At the DFT-r2SCAN level, HfNi2Si2 [I4/mmm, no. 139] ((001)-plane biaxial strain: +1.6%) shows a computed band gap of 0.00 eV.
According to DFT-r2SCAN, Na3Cl2Br [P-6m2] (-3% biaxial strain in the (0001) plane) has a computed band gap of 4.60 eV.
According to RPBE, LaAgZn [P-6m2, no. 187] (+1% uniaxial strain parallel to [11-20]) has a computed band gap of 0.00 eV.
According to mBJ, MgCd3Se4 [P3m1] has a computed band gap of 2.15 eV.
According to DFT-HSE06, SrPbTi2O6 [Fm-3m, no. 225] (remark: doubtful: the k-points may have missed a band edge, or a crossing of bands) has a computed band gap of 3.38 eV. When Pb0.5Sr0.5TiO3 (alloy) is measured, the optical gap is 3.55 eV (film).
According to DFT (LDA), SrRu2As2 [I4/mmm, no. 139] (-1% uniaxial strain parallel to [100]) has a computed band gap of 0.00 eV. Measurements on unstrained SrRu2As2 (I4/mmm) find a band gap of 0 eV (a metal, no gap).
According to LAK, Hf2CN [R-3m, no. 166] ((0001)-plane biaxial strain: +1%) has a computed band gap of 0.00 eV.
According to DFT-PBE, SbTe4 [P4/mcc, no. 124] (keeping the NbTe4 lattice) has a computed band gap of 0.00 eV.
According to DFT-PBE, IrCo3 [P-6m2, no. 187] has a computed band gap of 0.00 eV.
According to DFT-PBE, Ti2SiGe [Pmmm, no. 47] ((001)-plane biaxial strain: +3%) has a computed band gap of 0.00 eV.
According to DFT-PBEsol, ScRuZn2 [Fm-3m] has a computed band gap of 0.00 eV.
At the DFT-PBEsol level, In3GaAl3P7 [R3m, no. 160] shows a computed band gap of 0.93 eV.
At the DFT-PBEsol level, Ti4Si3Ge [P2/m] (+2.4% biaxial strain in the (001) plane) shows a computed band gap of 0.00 eV.
At the DFT (LDA) level, Cd3Br4Cl2 [P-1, no. 2] shows a computed band gap of 2.54 eV.
At the DFT-r2SCAN level, Cd3SnSe2Te2 [Pmmm, no. 47] shows a computed band gap of 0.00 eV.
At the GW (G0W0 from PBE) level, w-BN [P63mc] (-3% uniaxial strain along [11-20]) shows a computed band gap of 6.42 eV. As measured, unstrained BN (hexagonal, P63/mmc) has a band gap of 5.97 eV (bulk).
At the HSEsol level, InGaN2 [P3m1, no. 156] shows a computed band gap of 1.38 eV. As measured, In0.5Ga0.5N (alloy, wurtzite, P63mc) has a band gap of 1.75 eV (film, 295 K, optical absorption).
According to DFT-PBE, Hg4S2SeTe [P3m1] (-3% biaxial strain in the (11-20) plane) has a computed band gap of 0.00 eV.
According to HSE06@PBE, 4H-SiC ((0001)-plane biaxial strain: -0.75%) has a computed band gap of 3.13 eV. When unstrained SiC (4H polytype, P63mc) is measured, the band gap is 3.26 eV.
According to DFT-PBEsol, pyrochlore La2Ti2O7 [Fd-3m] (+1.5% uniaxial strain along [110], other dimensions held) has a computed band gap of 2.88 eV. As measured, unstrained La2Ti2O7 (monoclinic perovskite, P21) has a band gap of 3.8 eV.
According to DFT-PBE, spinel Co3O4 ((001)-plane biaxial strain: -4.5%) (remark: doubtful: the gap is so narrow that the bands may be crossed or inverted) has a computed band gap of 0.12 eV.
According to DFT-r2SCAN, B3PSb2 [P3m1, no. 156] ((0001)-plane biaxial strain: -1%) has a computed band gap of 0.55 eV.
At the HSEsol level, BaCaTi2O6 [P4mm, no. 99] ((001)-plane biaxial strain: -1.5%) shows a computed band gap of 3.19 eV.
According to DFT (LDA), FeBC [P-6m2, no. 187] has a computed band gap of 0.00 eV.
According to DFT-HSE06, Se [P3121, no. 152] (-1% uniaxial strain parallel to [0001]) has a computed band gap of 1.12 eV. When unstrained Se (P3121) is measured, the band gap is 1.8 eV (298 K).
At the rev-vdW-DF2 level, MoTa2VO8 [Cm, no. 8] ((001)-plane biaxial strain: +1%) shows a computed band gap of 0.00 eV.
According to optB86b-vdW, Cd2OS [P3m1] (+2.4% biaxial strain in the (0001) plane) has a computed band gap of 0.00 eV.
At the GLLB-SC level, CaSnCl4 [P4/nmm] (at 1 GPa) shows a computed band gap of 4.93 eV.
At the HSE06@PBE level, WO3 [Cmcm, no. 63] (ε = -3% along [100], all other strain components zero) shows a computed band gap of 2.95 eV. Experimentally, unstrained WO3 (P21/c) has a band gap of 2.8 eV (approximate).
At the DFT-PBEsol level, Hg2FI [I4mm, no. 107] shows a computed band gap of 1.78 eV.
According to HSE06@PBE, RbAsF6 [R-3, no. 148] (-2.4% uniaxial strain parallel to [0001]) has a computed band gap of 7.55 eV.
At the DFT (LDA) level, Ag3In [I4/mmm, no. 139] (under 6 GPa pressure) shows a computed band gap of 0.00 eV.